Q: What does MACE-MPA-0 (machine-learned potential) give for double perovskite Ba$_2$MgWO$_6$?
A: The volume is 13.9 Å³/atom.
In the lab, Ba2MgWO6 (Fm-3m) shows a volume of 13.32 Å³/atom (diffraction).

Task: estimate the r²SCAN result for KYSn$_2$O$_6$ (#38) (at 2.5 GPa).
Answer: volume 13.0 Å³/atom

Task: estimate the PET-OMat-S (machine-learned potential) result for TiTa3NbC5 (R3m).
Answer: volume 11.1 Å³/atom

Q: What does GGA-PBE give for SnSi$_4$Ge$_5$ (#160)?
A: The volume is 24.0 Å³/atom.

Q: What does GGA-PBEsol give for tetragonal YLuAl4C4 (P4/m, tetragonal)?
A: The volume is 14.7 Å³/atom.

Task: estimate the GGA-PBE result for HgTaO$_3$ (#221).
Answer: volume 13.2 Å³/atom

Task: estimate the rev-vdW-DF2 result for Ge2SbGaS5 (P3m1).
Answer: volume 20.8 Å³/atom

Task: estimate the GGA-PBEsol result for Ag$_6$InSn (#123).
Answer: volume 18.0 Å³/atom

Task: estimate the rigid-ion Morse (force field) result for TiSn$_2$Si$_3$O$_{12}$ (#3) (+2% biaxial strain in the (100) plane).
Answer: volume 16.9 Å³/atom

Q: What does BLYP give for GaSb (#166) (at 2 GPa) (remark: doubtful: it relaxed to a cell whose proportions differ from the given one's by over 8%)?
A: The volume is 27.1 Å³/atom.

Task: estimate the rev-vdW-DF2 result for SnGe$_3$Te$_4$ (#6).
Answer: volume 29.1 Å³/atom

Task: estimate the r²SCAN result for Ta2NbC3 (P-6).
Answer: volume 12.2 Å³/atom